## Nb3Mo3IrAl (R3, rhombohedral)
WC results
remark: doubtful: the average over energy may be far from the value at the Fermi level itself, and can even change the other way
electronic DOS in a window of about ±0.2 eV centered on the Fermi energy: 1.165 states/eV per atom

## Rh2Ni2Mg3In (Fmmm, orthorhombic), +3% biaxial strain in the (100) plane
DFT-LDA results
electronic DOS in a window of about ±0.2 eV centered on the Fermi energy: 0.294 states/eV per atom
strain energy Es: 14.41 meV atom⁻¹
mean in-plane normal stress in the tension-positive convention: 5.498 GPa

## CsCl-type CoSi (Pm-3m)
HSE12s results
electronic DOS in a window of about ±0.2 eV centered on the Fermi energy: 0.117 states/eV per atom
spin polarization around the Fermi energy: 37.19 %
maximum site-projected spin moment: 1.194 Bohr magnetons

## Cu
r2SCAN meta-GGA results
electronic DOS in a window of about ±0.2 eV centered on the Fermi energy: 0.285 states/eV per atom
average electron speed at the Fermi level: 11.41 10⁵ m/s
intraband plasma frequency ωp (isotropic average): 9.269 eV
bulk resistivity × MFP, directional mean: 6.572 10⁻¹⁶ Ω m²
experiment: plasma energy 8.8 eV (Drude fit to optical data)

## BAl4AsSb4 (R3m)
DFT (PBEsol) results
electronic DOS in a window of about ±0.2 eV centered on the Fermi energy: 0.079 states/eV per atom

## YCu4Si2 (I4/mmm, tetragonal)
HSE06 hybrid DFT results
electronic DOS in a window of about ±0.2 eV centered on the Fermi energy: 0.269 states/eV per atom

## VTa5Pt2 (P-4m2, tetragonal)
WC results
electronic DOS in a window of about ±0.2 eV centered on the Fermi energy: 1.199 states/eV per atom
spin polarization around the Fermi energy: 9.57 %
maximum site-projected spin moment: 0.461 Bohr magnetons

## VSnS2Se2 (Pm, monoclinic), at 6 GPa
OFR2 results
electronic DOS in a window of about ±0.2 eV centered on the Fermi energy: 0.527 states/eV per atom
spin polarization around the Fermi energy: 62.25 %
maximum site-projected spin moment: 1.181 Bohr magnetons

## Ru (R-3m)
r2SCAN meta-GGA results
electronic DOS in a window of about ±0.2 eV centered on the Fermi energy: 0.836 states/eV per atom
average electron speed at the Fermi level: 5.615 10⁵ m/s

## HfPd2Cu (I4/mmm)
DFT (PBEsol) results
electronic DOS in a window of about ±0.2 eV centered on the Fermi energy: 0.365 states/eV per atom
average electron speed at the Fermi level: 5.475 10⁵ m/s
Hill shear modulus: 72.81 GPa
VRH Young's modulus: 193.4 GPa
elastic constant C11: 239.0 GPa
elastic constant C12: 167.6 GPa

## Mg3Zr2Ru (P4/mmm, tetragonal)
HSE12+SOC results
electronic DOS in a window of about ±0.2 eV centered on the Fermi energy: 0.727 states/eV per atom

## Ca2RhNiZn (Imm2, orthorhombic), at 3 GPa
v2-sregTM results
electronic DOS in a window of about ±0.2 eV centered on the Fermi energy: 0.437 states/eV per atom

## CaAg2 (Imma, orthorhombic), +3% biaxial strain in the (010) plane, other dimensions held
HSE06 hybrid DFT results
electronic DOS in a window of about ±0.2 eV centered on the Fermi energy: 0.336 states/eV per atom
strain energy Es: 16.33 meV atom⁻¹
mean in-plane normal stress in the tension-positive convention: 3.329 GPa

## Sc3Ir2In3 (P-62m, hexagonal), on the lattice of Ti3Ir2In3
HISS results
electronic DOS in a window of about ±0.2 eV centered on the Fermi energy: 0.528 states/eV per atom

## Ti3Mg5 (Pmmm, orthorhombic), on the lattice of Ti3In5
AM05 results
electronic DOS in a window of about ±0.2 eV centered on the Fermi energy: 1.095 states/eV per atom
spin polarization around the Fermi energy: -8.48 %
maximum site-projected spin moment: 0.429 Bohr magnetons

## TiZrCN (R3m, rhombohedral), on the lattice of HfZrCN
rev-vdW-DF2 results
electronic DOS in a window of about ±0.2 eV centered on the Fermi energy: 0.351 states/eV per atom
average electron speed at the Fermi level: 5.874 10⁵ m/s

## La3FeBi (R3m), +2% biaxial strain in the (0001) plane
DFT-LDA results
electronic DOS in a window of about ±0.2 eV centered on the Fermi energy: 0.864 states/eV per atom
strain energy Es: 7.941 meV atom⁻¹
mean in-plane normal stress in the tension-positive convention: 2.306 GPa

## ZrHf2Mo (P4/mmm, tetragonal), on the lattice of ZrTi2Mo
vdW-DF3-opt1 results
electronic DOS in a window of about ±0.2 eV centered on the Fermi energy: 1.326 states/eV per atom
average electron speed at the Fermi level: 4.251 10⁵ m/s

## Ti2Pt (I4/mmm)
DFT-LDA results
electronic DOS in a window of about ±0.2 eV centered on the Fermi energy: 0.631 states/eV per atom
average electron speed at the Fermi level: 4.484 10⁵ m/s

## Ti3TaIr2 (Cmmm)
DFT-LDA results
electronic DOS in a window of about ±0.2 eV centered on the Fermi energy: 0.557 states/eV per atom

## Ti3Zn2In (P4/mmm, tetragonal)
HSE06 hybrid DFT results
electronic DOS in a window of about ±0.2 eV centered on the Fermi energy: 0.759 states/eV per atom

## Sc2Hf3N4 (P-3m1, trigonal)
DFT (PBEsol) results
remark: doubtful: the average over energy may be far from the value at the Fermi level itself, and can even change the other way
electronic DOS in a window of about ±0.2 eV centered on the Fermi energy: 0.320 states/eV per atom

## CaPdIn5 (P4/mmm, tetragonal)
HSE06 hybrid DFT results
electronic DOS in a window of about ±0.2 eV centered on the Fermi energy: 0.324 states/eV per atom

## SiGa (Amm2, orthorhombic)
r2SCAN meta-GGA results
electronic DOS in a window of about ±0.2 eV centered on the Fermi energy: 0.394 states/eV per atom

## Zr4BN3 (Pm-3m, cubic)
OFR2 results
electronic DOS in a window of about ±0.2 eV centered on the Fermi energy: 0.315 states/eV per atom

## InAl3N3Sb (P3m1, trigonal)
TM results
electronic DOS in a window of about ±0.2 eV centered on the Fermi energy: 0.128 states/eV per atom

## NbCu2 (Immm), on the lattice of NbPd2
DFT (PBEsol) results
electronic DOS in a window of about ±0.2 eV centered on the Fermi energy: 0.743 states/eV per atom
average electron speed at the Fermi level: 3.492 10⁵ m/s
intraband plasma frequency ωp (isotropic average): 4.757 eV
bulk resistivity × MFP, directional mean: 10.92 10⁻¹⁶ Ω m²

## L12 Pt3Sn (Pm-3m)
rMS-RPBEl results
electronic DOS in a window of about ±0.2 eV centered on the Fermi energy: 0.311 states/eV per atom
average electron speed at the Fermi level: 3.214 10⁵ m/s

## YZrF6 (Fm-3m, cubic), +1% uniaxial strain along [110]
DFT-LDA results
electronic DOS in a window of about ±0.2 eV centered on the Fermi energy: 0.878 states/eV per atom

## Sc3PtGa2Al3 (P-62m, hexagonal)
SCAN results
electronic DOS in a window of about ±0.2 eV centered on the Fermi energy: 0.251 states/eV per atom

## Cr2AlB (P63/mmc, hexagonal), -0.8% uniaxial strain along [11-20]
r2SCAN meta-GGA results
electronic DOS in a window of about ±0.2 eV centered on the Fermi energy: 0.804 states/eV per atom
strain energy Es: 0.634 meV atom⁻¹
uniaxial stress (+ tensile, − compressive): -2.055 GPa

## Ta5Pt (C2/m), +1.5% biaxial strain in the (100) plane
r2SCAN meta-GGA results
electronic DOS in a window of about ±0.2 eV centered on the Fermi energy: 0.635 states/eV per atom
strain energy Es: 7.012 meV atom⁻¹
mean in-plane normal stress in the tension-positive convention: 4.228 GPa